Calculated properties

Q: What does a Pourbaix diagram (r²SCAN+rVV10, with tabulated energies of ions and oxides) give for Pb2ScTaO6 (space group R3)?
A: The max. atomic fraction in aqueous or gaseous species (O and H not counted, pH = 5 to 9, E = 0.6 to 1 V) is 50 %, the product-to-parent volume ratio for oxygen-bearing solids formed at the maximum decomposition driving force over pH 5 to 9 and 0.6 to 1 V is 0.5, the highest energy above the Pourbaix hull in the window pH 5 to 9, 0.6 V to 1 V is 0.08 eV/atom and the log10 of maximum solubility in mol/kg over pH 5 to 9 and 0.6 to 1 V is 0.00.